With LDA, we obtain for ordered Mg0.2Zn0.8S0.2Se0.8 (R3m, no. 160) a calculated Eg of 1.33 eV.
Calculations on NbHfC (P3m1) with PBEsol+DMFT yield a calculated Eg of 0.00 eV.
Calculations on antiperovskite Na3OI with LDA yield a calculated Eg of 2.11 eV.
With PBEsol, we obtain for Zn2Cd3MgS6 (P3m1, no. 156) a calculated Eg of 1.41 eV.
With evGW0@PBEsol, we obtain for In2ZnSe4 (P-42m, no. 111) (+2% biaxial strain parallel to (001)) a calculated Eg of 1.69 eV. Measurements on unstrained In2ZnSe4 (I-4) find a band gap of 1.82 eV.
With HSE06, we obtain for SnCd4Se5 (I4/mmm, no. 139) (constrained to the Cd4SnS5 lattice) a calculated Eg of 0.00 eV.
Calculations on ordered Mg0.25Cd0.75S0.5Se0.5 (R3m, no. 160) (+1% biaxial strain parallel to (0001)) with DSH yield a calculated Eg of 1.29 eV.
With HSEsol, we obtain for GaNb2Ti (P42/mmc, no. 131) a calculated Eg of 0.00 eV.
Calculations on NaNO2 (Imm2) (at 10 GPa) with PBEsol yield a calculated Eg of 2.05 eV. Measurements on NaNO2 (Imm2) at ambient pressure find an optical gap of 3.14 eV (293 K).
With HSE06, we obtain for zinc-blende CdO a calculated Eg of 1.01 eV. Experiment gives CdO (Fm-3m) an optical gap of 2.3 eV (undoped).
Calculations on CuNiRu (P3m1, no. 156) with optB88-vdW yield a calculated Eg of 0.00 eV.
With HSE06, we obtain for CuCa2SrN (P4/mmm, no. 123) a calculated Eg of 0.00 eV.
Calculations on AgAu (Pmmn, no. 59) with LDA yield a calculated Eg of 0.00 eV.
With HSE06, we obtain for SnIn5Ni6 (R32, no. 155) (sheared by +2.25% between the [0001] and [1-100] axes) a calculated Eg of 0.00 eV.
With LDA, we obtain for Bi2Pb3Se6 (R-3m, no. 166) (remark: doubtful: the gap is so narrow that the bands may be crossed or inverted) a calculated Eg of 0.13 eV.
Calculations on cubic Laves phase Cr2Ta (+2.25% biaxial strain in (111), no Poisson relaxation) with HSE06 yield a calculated Eg of 0.00 eV.
Calculations on GeO2 (I4/m, no. 87) with HSE06 yield a calculated Eg of 4.97 eV. In experiments on GeO2 (amorphous), the optical gap is 5.63 eV.
Calculations on Mn2SrF6 (P-31m, no. 162) with r2SCAN yield a calculated Eg of 2.74 eV.
With HSE06, we obtain for In4SbN3 (P-43m, no. 215) a calculated Eg of 0.00 eV.
Calculations on Al2CS (P-4m2, no. 115) with PBEsol yield a calculated Eg of 0.31 eV.
Calculations on rhombohedral FeLaO3 (R-3c, no. 167) (under uniaxial strain of -3% in the [0001] direction, other dimensions fixed) with PBEsol+SOC yield a calculated Eg of 0.00 eV.
Calculations on Ba2NaO3 (Immm) with vdW-DF3-opt2 yield a calculated Eg of 0.00 eV.
Calculations on ordered Mg0.2Zn0.4Hg0.4Te (Imm2, no. 44) with HSE06 yield a calculated Eg of 1.26 eV.
Calculations on MgZnSSe (Pmm2) (at 0.5 GPa) with DD-r²SCANH yield a calculated Eg of 3.81 eV.
Calculations on Bi2Te3 (C2/m, no. 12) with HSE06+D3(BJ) yield a calculated Eg of 0.86 eV. Experimentally, Bi2Te3 (Sb2Te3 type) has a band gap of 0.13 eV (single crystal, 290 K, indirect, nearly intrinsic crystal, optical transmission).
With optB88-vdW, we obtain for Ga3CuAs2Te2 (P-4m2, no. 115) a calculated Eg of 0.00 eV.
Calculations on ordered ReSTe0.75Se0.25 (R3m, no. 160) (+0.5% biaxial strain parallel to (0001)) with HSE06 yield a calculated Eg of 0.50 eV.
With PBEsol+DMFT, we obtain for FeLaSi2 (C2/m, no. 12) a calculated Eg of 0.00 eV.
With HSE06, we obtain for FeSi (Pm-3m) (+1% biaxial strain in the (110) plane) a calculated Eg of 0.00 eV. In the lab, unstrained FeSi (cubic, P213) shows a band gap of 0.06 eV (approximate, below 100 K; gap closes at higher temperature).
Calculations on Cu2SiTe3 (Cmc21) with TASK yield a calculated Eg of 0.71 eV.
With PBEsol, we obtain for Ir2SbAsSe2 (P21, no. 4) (under uniaxial strain of -2.25% in the [001] direction, other dimensions fixed) a calculated Eg of 0.88 eV.
With HSE06, we obtain for SnBePAs (I212121, no. 24) a calculated Eg of 1.40 eV.